evGW@r2SCAN run on barium zirconium tin oxide (Ba₂ZrSnO₆) in P4/mmm, No. 123 finished: calculated band gap E_g = 6.05 eV; vs measured: BaZr0.5Sn0.5O3 (alloy, Pm-3m): band gap = 4.2 eV (UV-vis diffuse reflectance at room temperature)
PBEsol run on intermetallic BaCaPb₄ in Pnma, No. 62, under biaxial strain of +4.5% in the (010) plane, other dimensions fixed finished: calculated band gap E_g = 0.00 eV
r²SCAN run on lead zinc telluride (Pb₃Zn₂Te₅) in Cm, No. 8 finished: calculated band gap E_g = 0.44 eV
r2SCAN+rVV10 run on B2 CoGa in Pm-3m, -1.5% biaxial strain in the (111) plane finished: calculated band gap E_g = 0.00 eV
PBEsol+DMFT run on MnIr3Al2 in P-3m1 finished: calculated band gap E_g = 0.00 eV
EV93 run on InAlCl6 in C2 finished: calculated band gap E_g = 4.37 eV
optB88-vdW run on sodium actinium iron sulfide (NaAc₂FeS₆) in Fm3̄m, No. 225 finished: calculated band gap E_g = 0.00 eV
r²SCAN run on As2 Ga2 Se3 Te3 in P2/m, No. 10, at the lattice parameters of Ga₂Sb₂Se₃Te₃ finished: calculated band gap E_g = 0.00 eV
rMS-RPBEl run on Fe2 S2 Se1 Te1 in Pm, No. 6, 8 GPa (remark: doubtful: so small a gap may close between the k-points) finished: calculated band gap E_g = 0.08 eV
HSE06 run on Pt3PdGe4 in Pm, on the lattice of Pt3NiGe4 finished: calculated band gap E_g = 0.00 eV
PBEsol run on Sc2Ni4AlSi3 in P-4m2, +2.25% shear strain between [110] and [001] finished: calculated band gap E_g = 0.00 eV
HISS run on nickel boride (Ni₅B₂) in Cmmm, No. 65, FM state (remark: doubtful: the cell isn't fully relaxed) finished: calculated band gap E_g = 0.00 eV